compound  space group  system  method  remark  result  measured
CdSnPAs  R3m  -  GGA-PBEsol  -  density of states within about 0.2 eV of the Fermi level 0.236 states/eV per atom; mean Fermi velocity 3.769 10⁵ m/s  -
RuNi  P4/mmm  -  BLYP  -  density of states within about 0.2 eV of the Fermi level 1.418 states/eV per atom; mean Fermi velocity 3.643 10⁵ m/s  -
Ru3Al  Immm  (010) surface, slab thickness = 6.5 Å  GGA-PBEsol  -  density of states within about 0.2 eV of the Fermi level 1.021 states/eV per atom  -
SnCu  -  (10-10)-oriented film, slab thickness of about 7 Å  GGA-PBEsol  doubtful  density of states within about 0.2 eV of the Fermi level 0.476 states/eV per atom  -
W3Mo  Cmmm  -  r²SCAN  -  density of states within about 0.2 eV of the Fermi level 0.437 states/eV per atom  -
NbTiN2  P-3m1  (10-10) surface, slab thickness = 10.1 Å  AM05  -  density of states within about 0.2 eV of the Fermi level 0.531 states/eV per atom  -
CoNiAl2  P4/mmm  (110) surface, slab thickness = 11.9 Å  r²SCAN  -  density of states within about 0.2 eV of the Fermi level 0.539 states/eV per atom  -
InGaSb2  Cm  (010) surface, slab thickness = 8.6 Å  PBE+D4  doubtful  density of states within about 0.2 eV of the Fermi level 0.339 states/eV per atom  -
InBi  P4/nmm  (100) surface, 7.3 Å film  WC  doubtful  density of states within about 0.2 eV of the Fermi level 0.508 states/eV per atom  -
Rh  -  (311) film, about 11 Å thick  GGA-PBE  -  density of states within about 0.2 eV of the Fermi level 1.509 states/eV per atom  -
NiAs  -  (11-20)-oriented film, ≈7 Å thick, Ni → Co substitution at the outermost Ni sites  AM05  -  density of states within about 0.2 eV of the Fermi level 0.603 states/eV per atom  -
AlCu  R-3m  (10-11) surface, 7.2 Å film  GGA-PBE  doubtful  density of states within about 0.2 eV of the Fermi level 0.343 states/eV per atom  -
Hf2TaC3  C2/m  (100) surface, slab thickness = 20.4 Å  GGA-PBE  doubtful: the k-mesh, or the interpolation on it, may be too coarse  density of states within about 0.2 eV of the Fermi level 0.209 states/eV per atom  -
rutile VO2  -  (001) surface, slab thickness = 7.1 Å  RPBE  -  density of states within about 0.2 eV of the Fermi level 0.440 states/eV per atom; spin polarisation near the Fermi level 98.10 %; largest spin moment on one atom 1.099 μB  -
FeB-type YNi  Pnma  (010) surface, slab thickness = 8.2 Å  GGA-PBE  -  density of states within about 0.2 eV of the Fermi level 0.754 states/eV per atom  -
Ruddlesden-Popper Sr2MnO4  -  -  GGA-PBE  not the ground state; doubtful  density of states within about 0.2 eV of the Fermi level 0.080 states/eV per atom; spin polarisation near the Fermi level 99.77 %  -
Cu3Au-type MnPt3  -  -  revPBE  -  density of states within about 0.2 eV of the Fermi level 0.779 states/eV per atom; mean Fermi velocity 4.228 10⁵ m/s; spin polarisation near the Fermi level 26.07 %; largest spin moment on one atom 3.768 μB  ordered moment = 3.6 μB (for Mn, 77 K, neutron diffraction with magnetization)
ZrTiSi2  P21/m  (100) surface, 10.3 Å film  LDA  -  density of states within about 0.2 eV of the Fermi level 0.576 states/eV per atom  -
InSbTe3  R3m  two-dimensional crystal, N = 3 layers  revPBE+D3(BJ)  doubtful  density of states within about 0.2 eV of the Fermi level 0.141 states/eV per atom  -
GeSSe  P2/m  two-dimensional crystal, N = 3 layers  PBE+D3(BJ)  doubtful  density of states within about 0.2 eV of the Fermi level 0.128 states/eV per atom  -
Sn2GePb  P3m1  (11-20) surface, slab thickness = 6.7 Å  LDA  -  density of states within about 0.2 eV of the Fermi level 0.552 states/eV per atom  -
AlRhCo2  Pmmm  (110) surface, slab thickness = 8.4 Å  LDA  -  density of states within about 0.2 eV of the Fermi level 1.316 states/eV per atom; spin polarisation near the Fermi level -45.06 %; largest spin moment on one atom 1.370 μB  -
Nb4C2PS  P-6m2  (11-20) surface, slab thickness = 5.0 Å  GGA-PBE  -  density of states within about 0.2 eV of the Fermi level 0.541 states/eV per atom  -
CuIn2  C2/m  (010) surface, slab thickness = 8.9 Å  LDA  doubtful  density of states within about 0.2 eV of the Fermi level 0.427 states/eV per atom  -
D019 Fe3Ga  P63/mmc  (0001) surface, 4.1 Å film  GGA-PBEsol  -  density of states within about 0.2 eV of the Fermi level 1.201 states/eV per atom; spin polarisation near the Fermi level -61.22 %; largest spin moment on one atom 2.440 μB  -
Co  -  (0001)-oriented film, slab thickness of about 8 Å  GGA-PBE  -  density of states within about 0.2 eV of the Fermi level 0.766 states/eV per atom; spin polarisation near the Fermi level -59.77 %; largest spin moment on one atom 1.756 μB  -
TiCu2Al  P4mm  (110) surface, slab thickness = 6.2 Å  GGA-PBE  -  density of states within about 0.2 eV of the Fermi level 0.799 states/eV per atom  -
HfCu  Pm-3m  -  PBEsol+SOC  -  density of states within about 0.2 eV of the Fermi level 1.449 states/eV per atom; mean Fermi velocity 2.596 10⁵ m/s  -
TiGeSi  C2/c  (001) surface, slab thickness = 10.9 Å  RPBE  -  density of states within about 0.2 eV of the Fermi level 0.657 states/eV per atom  -
CoNiSi4  P4/mmm  (101) surface, slab thickness = 6.2 Å  GGA-PBE  doubtful: the k-mesh, or the interpolation on it, may be too coarse  density of states within about 0.2 eV of the Fermi level 0.231 states/eV per atom  -
KHg2  Imma  (110) surface, slab thickness = 8.6 Å  LDA  -  density of states within about 0.2 eV of the Fermi level 0.391 states/eV per atom  -
MgLuLi2  Fm-3m  (110) surface, 10.0 Å film  GGA-PBE  -  density of states within about 0.2 eV of the Fermi level 0.974 states/eV per atom  -